First-principles data

Compound; Symmetry; System; Method; Remark; Result; measured
Sc4B2SbTe; P-6m2, no. 187; -; DFT-HSE06; -; calculated band gap 0.0 eV; -
HfZnCuAl; F-43m, no. 216; -; r2SCAN+SOC; -; volume 15 Å³/atom; -
Na2InNbO4; I-42m; -; r2SCAN+D3(BJ); -; hole mass (harmonic mean over directions) 1.824 m_e; -
IrCoCuAl3; P4mm, no. 99; -; DFT-PBEsol; -; magnetic moment 0.1 μB/atom; -
Co2PtNi; I4/mmm, no. 139; -2% (100) biaxial strain; EAM (force field); -; volume 12 Å³/atom; -
TaRh2Al; P4/mmm; -; r2SCAN+rVV10; -; "density of states within about 0.2 eV of the Fermi level 0.474 states/eV per atom; mean Fermi velocity 6.240 10⁵ m/s"; -
MgLaNi2As2; P-3m1, no. 164; -; MS0; -; volume 17 Å³/atom; -
LaAuGe2; R-3m, no. 166; -; DFT-PBEsol; -; volume 21 Å³/atom; -
strontium peroxide; C2/c, no. 15; -0.75% (001) biaxial strain; DFT-r2SCAN; -; "lattice constant a 7.200 Å; lattice constant b 3.794 Å; lattice constant c 7.486 Å; density 4.426 g/cm³; mean distance to the nearest neighbour 1.848 Å; shortest distance from O to its first shell of neighbours 1.502 Å"; unstrained SrO2 (I4/mmm): density = 4.78 g/cm³
Ta3Nb2; R-3m, no. 166; -; SCAN; -; density of states within about 0.2 eV of the Fermi level 1.286 states/eV per atom; -
LiSrN; P4_2/mmc, no. 131; -; DFT-HSE06; -; calculated band gap 1.2 eV; -
Hf2N2S; I4/mmm, no. 139; -; r2SCAN+SOC; -; formation energy -1.8 eV/atom; -
RbYSSe; R3m, no. 160; -; PET-OMAD-S+D3(BJ) (machine-learned potential); -; volume 27 Å³/atom; -
AuIn2; Fm-3m; -; DFT (LDA); -; formation energy -0.3 eV/atom; formation enthalpy = -18 kcal/mol (298.15 K)
Cu2MgSiSeSTe2; Cm, no. 8; -; rVV10+U; -; "transverse speed of sound in a polycrystal 2.172 km/s; elastic Debye temperature 247.6 K"; -
Co2HfV; P4/mmm; -; DFT-r2SCAN; doubtful; energy of mixing from CoV and CoHf in the Pm-3m structure 69.49 meV/atom; -
BaIn2TeSe3; C2; -; PET-OMat-S+D3(BJ) (machine-learned potential); -; volume 32 Å³/atom; -
VSi; Pnma; on the lattice of TiSi; DFT-PBEsol; -; density of states within about 0.2 eV of the Fermi level 0.942 states/eV per atom; -
ZnTiO3; Cmc21; +3% uniaxial strain along [010]; DFT-PBEsol; -; "lowest optical phonon at the zone centre (negative if imaginary) -25.88 cm⁻¹; mean electronic relative permittivity 6.108; long-wavelength refractive index (mean over directions) 2.471"; -
SrCuF4; I4/mcm, no. 140; -; DFT-HSE06; -; volume 14 Å³/atom; volume = 14.16 Å³/atom (diffraction)
BaSrHf2O6; R3, no. 146; under 2.5 GPa; optB88-vdW; -; volume 15 Å³/atom; -
Mg3Hf2; R-3m, no. 166; -; DFT-PBEsol; -; calculated band gap 0.0 eV; -
CsCl-type InLa; Pm-3m; -; DFT (LDA); -; "density of states within about 0.2 eV of the Fermi level 0.574 states/eV per atom; mean Fermi velocity 3.236 10⁵ m/s"; -
PdCo8; I4/mmm, no. 139; +1% (001) biaxial strain; SevenNet-0 (machine-learned potential); -; volume 11 Å³/atom; -
Ga2Se2Te; R3m, no. 160; -; optB88-vdW; without LO-TO splitting; highest zone-center phonon 221 cm-1; -
HfSn4S6Se4; P3m1, no. 156; -; PET-OMat-S+D3(BJ) (machine-learned potential); -; "shear modulus (Hill average) 22.66 GPa; Young's modulus (Hill average) 56.74 GPa; elastic constant C11 123.7 GPa; elastic constant C12 34.70 GPa; elastic constant C13 16.02 GPa; elastic constant C33 34.21 GPa"; -
Pt4P3N5; R3, no. 146; -; DFT-HSE06; -; calculated band gap 1.0 eV; -
VCrSe2; P-4m2, no. 115; -; rVV10; -; formation energy -0.4 eV/atom; -
CoAu2CuSn2; Immm, no. 71; -; DFT-PBEsol; not the ground state; longest distance from Sn to its first shell of neighbours 2.855 Å; -
LiScPtSn; F-43m; -; DFT-HSE06; -; calculated smallest direct gap 1.760 eV; -
SnBi2Te4; R-3m, no. 166; -; r2SCAN+rVV10; -; volume 34 Å³/atom; -
marcasite FeS2; Pnnm; +0.75% biaxial strain in the (001) plane; DFT-r2SCAN; -; "lowest optical phonon at the zone centre (negative if imaginary) 209.6 cm⁻¹; mean lattice thermal conductivity at 300 K 50.43 W/(m K); mean lattice thermal conductivity at 300 K with a single isotope of each element 54.56 W/(m K)"; unstrained FeS2 (Pa-3): thermal conductivity = 38 W/(m K) (273 K)